## Co4Hf3V in Im-3m
DFT-PBEsol results
average volume per atom: 14.4 Å^3/atom

## ZnTi3 in Pm-3n, No. 223
PET-OMAD-S (machine-learned potential) results
average volume per atom: 15.4 Å^3/atom

## Al4Ge in I4/m, No. 87
TPSS results
average volume per atom: 16.6 Å^3/atom

## ZnCdHg2S4 in I-4
DFT (r2SCAN) results
average volume per atom: 24.1 Å^3/atom

## GaN in R3m, No. 160, at 7.5 GPa
vdW-DF-cx results
average volume per atom: 11.2 Å^3/atom
expt.: GaN (P63mc) at ambient pressure: volume = 11.52 Å³/atom (diffraction)

## Rh3Ru in Pmmm, No. 47
BEEF-vdW results
average volume per atom: 14.2 Å^3/atom

## Pb2MgSe3 in P-3m1, No. 164, +2.4% biaxial strain in the (0001) plane
PET-OMat-S (machine-learned potential) results
average volume per atom: 27.6 Å^3/atom

## BeCs4P2 in R-3m, No. 166
DFT-PBEsol results
average volume per atom: 38.6 Å^3/atom

## Ti3Te2Se in R32, No. 155
r²SCAN+SOC results
average volume per atom: 19.9 Å^3/atom

## CaPdAgZn in R3m
WC results
average volume per atom: 20.2 Å^3/atom

## InHg2CuSe4 in I-4, No. 82
SevenNet-0 (machine-learned potential) results
average volume per atom: 28.1 Å^3/atom

## HfZr3N2 in Amm2, No. 38
PET-MAD-S 1.6 (machine-learned potential) results
average volume per atom: 15.9 Å^3/atom

## HfCu2P2 in P-3m1, No. 164, at 8 GPa
HSE12s results
average volume per atom: 14.7 Å^3/atom

## Au2RbCsTe2Se4 in C2, No. 5
PET-OMat-S (machine-learned potential) results
average volume per atom: 35.2 Å^3/atom

## B-Ta2O5
BEEF-vdW results
average volume per atom: 12.4 Å^3/atom
expt.: Ta2O5 (Pmmm): volume = 12.73 Å³/atom (diffraction)

## Sc4AsSe3 in Cmmm
vdW-DF2 results
average volume per atom: 22.3 Å^3/atom